Q: What does GGA-PBEsol give for LuAu2Sn (space group Fm-3m)?
A: The formation enthalpy is -0.7 eV per atom.

Task: estimate the r²SCAN+rVV10 result for ordered MoTe₁.₇₅Se₀.₂₅ (space group Cm) (remark: doubtful: two programs disagree under rev-vdW-DF2).
Answer: directionally averaged hole effective mass (harmonic mean) 1.584 m0

Task: estimate the r²SCAN result for W₂Ca₃N₆ (space group I4/mmm) (+2% (001) biaxial strain).
Answer: density of electronic states g(E) within roughly 0.4 eV on either side of the Fermi level 0.077 states/eV per atom, ΔE vs. the undeformed cell 11.72 meV atom⁻¹ and mean biaxial stress (tension positive) 7.048 GPa

As measured, Nb2O5 (I4/mmm) has a volume of 14.29 Å³/atom (diffraction).
Task: estimate the PET-OMat-S (machine-learned potential) result for M-Nb2O5 (space group I4/mmm).
Answer: volume per atom 15 Å³/atom

Task: estimate the TASK result for Al2GeS (space group I-42d) (at 2 GPa).
Answer: directionally averaged hole effective mass (harmonic mean) 0.558 m0 and median ħω of optical transitions 5.281 eV

Task: estimate the optB86b-vdW result for AuMn₅ (space group Cmmm) (remark: doubtful: it includes the strain energy of another functional's geometry).
Answer: formation enthalpy 0.3 eV per atom

Task: estimate the GGA-PBEsol result for VTiTaB3 (space group Imm2).
Answer: calculated VBM–CBM gap 0.0 eV

Q: What does r²SCAN give for CoBaNaH₆ (space group F-43m) (+1.12% [110]/[001] shear strain)?
A: The ΔE vs. the undeformed cell is -0.001 meV atom⁻¹ and the shearing stress (τ) is 0.132 GPa.

Q: What does PBEsol+SOC give for CrBrI₂ (space group Ama2) (remark: not the ground state)?
A: The highest spin magnetic moment among all atomic sites is 2.989 μ_B and the largest orbital moment magnitude on any atom is 0.059 μ_B.

Q: What does r²SCAN give for Pb₃MgSe₂Te₂ (space group R3m)?
A: The directionally averaged hole effective mass (harmonic mean) is 0.182 m0.

Q: What does Stillinger-Weber (force field) give for ordered Cd₀.₂₅Hg₀.₂₅Zn₀.₅Te (space group Cm) (-1% (001) biaxial strain)?
A: The ΔE vs. the undeformed cell is 1.407 meV atom⁻¹ and the mean biaxial stress (tension positive) is -0.730 GPa.

Q: What does r²SCAN give for CuRuP (space group F-43m)?
A: The elastic modulus C44 is 67.28 GPa, the νH is 0.352, the longitudinal sound speed in the polycrystalline material is 6.022 km s⁻¹, the S-wave velocity of the polycrystalline material is 2.879 km s⁻¹ and the θD from the mean sound velocity is 405.7 K.

Q: What does r²SCAN give for Sn₄InNi₂Au (space group P-3m1) (-1% (11-20) biaxial strain)?
A: The relative change in the (11-20) interplanar spacing is 0.924 %.

Q: What does PBEsol+DMFT give for PtNbHfS₆ (space group P3m1)?
A: The largest long-lived d-shell local moment in the paramagnetic state is 0.226 μ_B, the maximum equal-time d-shell moment is 1.681 μ_B and the mass enhancement factor is 1.158.

Task: estimate the mBEEF result for AlNaSe₂ (space group I-42d) (remark: doubtful: it relaxed to a cell whose proportions differ from the given one's by over 8%).
Answer: conduction-band effective mass 0.27 m0

Experimentally, Sb2Te3 (rhombohedral, R-3m) has a band gap of 0.3 eV.
Q: What does v2-sregTM give for Sb₂Te₃ (antimony telluride) (space group I4₁md)?
A: The calculated VBM–CBM gap is 0.0 eV.

Task: estimate the GAM result for Nb2Co2In (space group P4/mbm).
Answer: formation enthalpy 0.0 eV per atom

Task: estimate the PET-OMat-S (machine-learned potential) result for Mn₃CrP₄ (space group Pm).
Answer: formation enthalpy -0.6 eV per atom

Task: estimate the r²SCAN result for Au₄Ti (space group I4/m).
Answer: volume per atom 17 Å³/atom

In the lab, Xe (Fm-3m) shows a band gap of 9.28 eV (experimental value quoted from Haensel et al.).
Q: What does r²SCAN give for Xe (xenon) (space group Im-3m)?
A: The calculated VBM–CBM gap is 7.0 eV.

Task: estimate the PET-OMat-S (machine-learned potential) result for V15Mn (space group Cmmm).
Answer: volume per atom 13 Å³/atom

Q: What does r²SCAN give for PtFeBa₂O₆ (space group Fm-3m) (+1.6% (110) biaxial strain)?
A: The net magnetic moment μ is 0.6 Bohr magnetons per atom.

Q: What does LDA give for InGaAl3P5 (space group R3m)?
A: The directionally averaged hole effective mass (harmonic mean) is 0.308 m0.

Q: What does GGA-PBEsol give for LiNO₃ (lithium nitrate) (space group R-3c) (uniaxially strained by +1.5% along [1-100], zero transverse strain) (remark: doubtful)?
A: The directionally averaged hole effective mass (harmonic mean) is 3.545 m0.

Q: What does GGA-PBEsol give for Ti₂LaKO₆ (space group Fm-3m) (remark: doubtful)?
A: The directionally averaged hole effective mass (harmonic mean) is 1.209 m0.

Task: estimate the optPBE-vdW result for ordered Sn₀.₁Ge₀.₃Si₀.₆ (space group Imm2) (+2.25% [001]/[010] shear strain).
Answer: ΔE vs. the undeformed cell 2.146 meV atom⁻¹ and shearing stress (τ) 1.336 GPa

Q: What does PET-MAD-S 1.6 (machine-learned potential) give for Au₄CdAl₃Ba₃ (space group Cm)?
A: The volume per atom is 25 Å³/atom.

Task: estimate the r²SCAN result for BiAg₄ (space group C2/m).
Answer: ρ 10.70 g/cm³, ⟨dNN⟩ 2.932 angstrom, unit-cell parameter a 9.608 angstrom, b lattice parameter 4.229 angstrom, lattice parameter c 6.835 angstrom and conventional-cell β 134.3 °

Q: What does HSE03 give for PtZrSi₃ (space group P2/m) (fixed ZrNiSi₃ cell)?
A: The density of electronic states g(E) within roughly 0.2 eV on either side of the Fermi level is 0.187 states/eV per atom.

Task: estimate the BEEF-vdW result for ZrAgZn (space group P-62m) (+1.2% shear strain between [0001] and [1-100]).
Answer: density of electronic states g(E) within roughly 0.2 eV on either side of the Fermi level 0.856 states/eV per atom, ΔE vs. the undeformed cell 0.271 meV atom⁻¹ and shearing stress (τ) 0.409 GPa

Task: estimate the GGA-PBEsol result for Bi₂PbAgTe₄ (space group P2/m) (under 2 GPa) (remark: doubtful).
Answer: density of electronic states g(E) within roughly 0.2 eV on either side of the Fermi level 0.445 states/eV per atom

In the lab, unstrained C14H8Hg2I4S6 (P-1) shows a volume of 17.91 Å³/atom (100 K, diffraction).
Task: estimate the r²SCAN+D3(BJ) result for C₁₄H₈Hg₂I₄S₆ (space group P-1) (+2.25% (001) biaxial strain).
Answer: volume per atom 19 Å³/atom